Calculated properties

With SCAN, we obtain for B2 TiRu (Pm-3m, No. 221) (shear strain of +6.75% between the [110] and [001] directions) a theoretical energy band gap of 0.0 eV. In experiments on unstrained TiRu (B2, Pm-3m), the band gap is 0 eV (a metal, no gap).

Calculations on a nanosheet of TiCl3 (uniaxial strain of +2% parallel to the shortest primitive vector) with PBEsol (remark: doubtful) yield an electron affinity of 4.9 eV.

With AM05, we obtain for HfZr2SiC4 (P3m1, No. 156) (remark: doubtful: it includes the strain energy of another functional's geometry) an enthalpy of formation of -0.1 eV atom⁻¹.

Calculations on Zr2ZnO (Cmcm, No. 63) with HSE06 yield a mean atomic volume of 15 A^3/atom.

Calculations on Ga4Al2N3AsP2 (R3, No. 146) (+2.4% biaxial strain parallel to (0001)) with r2SCAN+rVV10 yield a DOS within ~0.4 eV of EF of 0.064 states/eV per atom.

With PBEsol, we obtain for LiBi2NbO6 (R3, No. 146) a bulk modulus of 66 GPa.

Calculations on Ba2TlPCl2 (P-6m2) with GW (G0W0 from LDA) yield a theoretical lowest direct band-gap energy E_dir of 1.429 eV.

Calculations on Sc2Ti2BiSb (Cmmm, No. 65) with r2SCAN+SOC yield a DOS within ~0.4 eV of EF of 1.071 states/eV per atom.

Calculations on ordered BaNa2SnSe0.5S2.5Te (Cm, No. 8) with M06-SX yield a theoretical lowest direct band-gap energy E_dir of 3.214 eV.

With HSE06, we obtain for Ta5Sb (P-62m) a DOS within ~0.2 eV of EF of 0.810 states/eV per atom.

Calculations on MgScNO (Pbcm, No. 57) (at a pressure of 6 GPa) with HSE06 yield a mean atomic volume of 12 A^3/atom.

With PBEsol, we obtain for Nb3C4 (Immm, No. 71) (remark: without LO-TO splitting) a highest optical phonon frequency at Γ of 1355 cm⁻¹.

Calculations on Ta3Au5 (P4/mmm, No. 123) with BEEF-vdW yield a mean atomic volume of 18 A^3/atom.

With PBEsol+DMFT, we obtain for ordered LiVSe1.5S0.5 (P3m1, No. 156) a maximum long-time d-shell magnetic moment in the paramagnetic phase of 0.147 Bohr magnetons and a largest equal-time local magnetic moment of any d shell of 1.891 Bohr magnetons.

Calculations on Be2BO3H (R-3c) (+3% biaxial strain in the (0001) plane) with LDA yield a hole effective mass (harmonic mean over directions) of 1.465 m_0.

Calculations on TiCo6Ge6 (P6/mmm) (-2% uniaxial strain along [11-20]) with MACE-MPA-0 (machine-learned potential) yield a mean atomic volume of 13 A^3/atom.

Calculations on K2ZrCl4Br2 (I4/m) with LDA yield a theoretical energy band gap of 3.1 eV.

With PBEsol, we obtain for Sr4WSnO8 (P4/mmm, No. 123) (uniaxial [100] strain of +1.5%) a mean atomic volume of 14 A^3/atom.

With r2SCAN, we obtain for Fe2Ag3Ge (P63/mmc) a magnetic moment of 1.1 μB per atom.

With r2SCAN, we obtain for CrCu5 (Cmmm, No. 65) (in the CrPt5 lattice) a magnetic moment of 0.7 μB per atom.

Calculations on AgCdAlTe3 (Cm, No. 8) (under biaxial strain of +1.6% in the (001) plane, other dimensions fixed) with LDA yield a theoretical energy band gap of 0.3 eV.

With PBEsol, we obtain for Ni3Zn3Ga2 (Pmmm, No. 47) (remark: without LO-TO splitting) a highest optical phonon frequency at Γ of 252 cm⁻¹.

With SG4, we obtain for La3Y2LuO9 (P3m1, No. 156) (under biaxial strain of -2.25% in the (10-10) plane, other dimensions fixed) (remark: doubtful) a hole effective mass (harmonic mean over directions) of 3.694 m_0.

With EAM (force field), we obtain for Ag7Pt2 (I4/mmm, No. 139) (remark: without LO-TO splitting) a highest optical phonon frequency at Γ of 177 cm⁻¹.

With PBEsol, we obtain for Hg2Pb3SnS6 (P3m1, No. 156) a mass per unit volume of 7.871 g/cc, a mean nearest-neighbour distance of 2.843 Å, a cell parameter a of 4.064 Å, a c-axis length of 19.68 Å and an average distance from the Hg site to its 6 nearest neighbors of 2.782 Å.

Calculations on Co (R-3m) with LDA yield a magnetic moment of 1.5 μB per atom. Experimentally, Co (fcc) has a saturation moment per atom of 1.75 μB (extrapolated from high-temperature measurements on pure Co, magnetization).

Calculations on Mg3Pt3Zn2 (Immm) with SevenNet-0 (machine-learned potential) yield a lowest optical-branch frequency at the BZ center (negative for an imaginary mode) of 61.23 cm⁻¹.

With r2SCAN, we obtain for Al6N3P2As (Pmm2) (at 16 GPa) a DOS within ~0.4 eV of EF of 0.095 states/eV per atom.

Calculations on Sn3Si2GeN8 (Cm) (at 5 GPa) with r2SCAN yield a me* of 0.28 m_0.

With rev-vdW-DF2, we obtain for PdGeTe3 (C2/m, No. 12) a mean atomic volume of 30 A^3/atom.

Calculations on delafossite ScCuO2 (R-3m) with TASK yield a theoretical lowest direct band-gap energy E_dir of 2.954 eV. Experiment gives it an optical gap of 3.88 eV (3-layer polytype, powder, UV-vis absorption spectra).

With PBEsol, we obtain for BaLi4Sb2 (R-3m, No. 166) a me* of 0.37 m_0.